Computed values

We ran PET-MAD-S 1.6 (machine-learned potential) on Al substituting for Si (site 4 of 13) in Ge3Si13 (space group P1) (1 in 26) and found that its ΔE_sub is 0.54 eV.
We ran GGA-PBE on wurtzite magnesium monoxide (space group P63mc) (remark: doubtful: it includes the strain energy of another functional's geometry) and found that its E_form is -2.45 eV/atom. Experimentally, MgO (Fm-3m) has a formation enthalpy of -601.6 kJ/mol.
When a 2D slab of Mo2S3Se (space group Cm) (2-layer stack) is calculated with rev-vdW-DF2 (remark: doubtful), the VBM depth below vacuum is 5.19 eV.
We ran GGA-PBE on a neutral P vacancy in TaNbAsP (space group Imm2) (36-atom cell) and found that its average outward relaxation of the first-neighbor shell around the defect is 0.017 Å and its largest host-atom relaxation distance is 0.058 Å.
When the MnP-type platinum monogermanide(100) surface (d_slab = 5.7 Å) is calculated with GGA-PBE (remark: doubtful), the density of states within about 0.2 eV of the Fermi energy is 0.578 states/eV per atom.
When a sheet of γ-GaSe (space group R3m) (3 layers) is calculated with HSE06@PBE, the computed VBM–CBM gap is 1.95 eV. In the lab, GaSe (R3m) shows a band gap of 3.0 eV (film, doped, 2 layers, 77 K, Scanning tunnelling spectroscopy).
We ran vdW-DF-C09 on the Ag2NiSn(100) surface (space group Pmn21) (d_slab = 9.1 Å) and found that its work function Φ is 4.54 eV.
We ran GGA-PBEsol on the L12 Zr3Al(111) surface (d_slab = 7.6 Å) and found that its density of states within about 0.2 eV of the Fermi energy is 1.796 states/eV per atom.
When substitutional I on the Br site (IBr) in a sheet of Ge2PBr (substituted fraction x = 1/8) is calculated with GGA-PBE (remark: doubtful), the VBM depth below vacuum is 5.41 eV.
We ran GGA-PBEsol on neutral N at an interstitial site (N_{i}) in C15b MgCu4Sn (supercell size: 24 atoms) and found that its largest host-atom relaxation distance is 0.402 Å.
When the GaInAsSb(11-20) surface (space group R3m) (d_slab = 6.6 Å) is calculated with PET-OMat-S (machine-learned potential), the surface energy per unit area is 0.34 J/m².
When Hf2SnSiO8 (space group I-4m2) is calculated with LAK, the E_form is -3.10 eV/atom.
When a neutral vacancy on the Sn sublattice (VSn) in SnS2 (stannic sulfide) (space group Fd-3m) (supercell size: 48 atoms) is calculated with GGA-PBE, the average outward relaxation of the first-neighbor shell around the defect is -0.182 Å and the largest host-atom relaxation distance is 0.799 Å.
When Ga2AlInO6 (space group R3) is calculated with MACE-MPA-0 (machine-learned potential), the mixing energy relative to GaAlO3 and GaInO3 in the R-3 structure is 28.22 meV atom⁻¹.
When a neutral vacancy on the Sb sublattice (VSb) in pyrargyrite silver orthothioantimonite (28-atom cell, chemical potentials of the pure elements) is calculated with PBEsol+D3(BJ) (remark: doubtful: it includes the strain energy of another functional's geometry), the E_form is 3.26 eV.
We ran GGA-PBE on a neutral vacancy on the S sublattice (VS) (site 3 of 5) in Zr2Sn2S7Se (space group Cm) (24-atom cell, chemical potentials of the pure elements) and found that its E_form is 0.90 eV.